compound & space group & system & observed & method & result \\
\hline
chalcopyrite CuGaS2 & I-42d & - & - & r2SCAN+D3 & formation enthalpy -0.71 eV per atom \\
SrBi2Nb2O9 & Cmc21 & - & - & PBE+D3 & highest Γ-point phonon frequency including LO-TO splitting 861 cm-1 \\
GaCl3 & C2/m & - & formation enthalpy -525 kJ/mol (298 K, thermochemical tables) & HSE06 & formation enthalpy -1.23 eV per atom \\
EuIrGe3 & I4mm & - & - & PBE+D3 & orientation-averaged shear modulus G 45.7 GPa; isotropic Young's modulus 119 GPa; ν (polycrystalline) 0.305; c11 172 GPa; c12 52.0 GPa; c13 75.8 GPa \\
zinc-blende BP & F-43m & - & C44 160 GPa (zincblende, 298 K, Brillouin scattering) & HSEsol & c33 371 GPa; c44 202 GPa; c66 202 GPa \\
GdRh2 & Fd-3m & - & - & PBE & m_spin(Gd) 6.98 μB \\
orthorhombic CaSiN2 & - & - & volume 12.11 Å³/atom (150 K, diffraction) & r2SCAN & atomic volume 12.0 A^3/atom \\
VOCl & Pmmn & on the r2SCAN+U+rVV10 structure & band gap 2.0 eV (bulk) & B3LYP & computed electronic band gap 3.16 eV \\